Simulation summary

calcium metal (Ca) (space group P6_3/mmc) by r²SCAN+rVV10 => average volume per atom 42.7 Å^3/atom [observed: Ca (Fm-3m): volume = 43.63 Å³/atom (299 K, diffraction)]
NaCu4S3 (space group Cmcm) by GGA-PBE => average volume per atom 17.5 Å^3/atom
LiCo2O4 (space group Imma) by r²SCAN+U => average volume per atom 9.1 Å^3/atom
beta-sodium tetrathiophosphate by GGA-PBEsol => average volume per atom 20.8 Å^3/atom [observed: Na3PS4 (P-421c): volume = 21.44 Å³/atom (300 K, diffraction)]
GeH2I2 (space group Fmm2) by r²SCAN+rVV10 => average volume per atom 26.4 Å^3/atom
Zr3ReIn (space group I4mm) by r²SCAN => average volume per atom 20.8 Å^3/atom
Sr2InN (space group Cmcm) by r²SCAN+rVV10 => average volume per atom 25.6 Å^3/atom
ThSnTe (space group I4/mmm) by r²SCAN+rVV10 => average volume per atom 29.4 Å^3/atom
CsPbH3 (space group Pm-3m) by r²SCAN+rVV10 => average volume per atom 19.4 Å^3/atom
In3Bi2 (space group P-3m1) by rev-vdW-DF2 => average volume per atom 32.8 Å^3/atom
Y2RuSi3 (space group P6/mmm) by r²SCAN+rVV10 => average volume per atom 18.9 Å^3/atom
NaSr3Bi4I2 (space group I4/mmm) by rev-vdW-DF2 => average volume per atom 33.7 Å^3/atom
LiP2 (space group C2/m) by r²SCAN => average volume per atom 19.0 Å^3/atom
Sc2Os (space group I4/mmm) by r²SCAN => average volume per atom 20.2 Å^3/atom
potassium lanthanum tetrafluoride (KLaF4) (space group I4_1/amd) by r²SCAN => average volume per atom 17.0 Å^3/atom
NaSr3BiO6 (space group R-3c) by r²SCAN => average volume per atom 15.3 Å^3/atom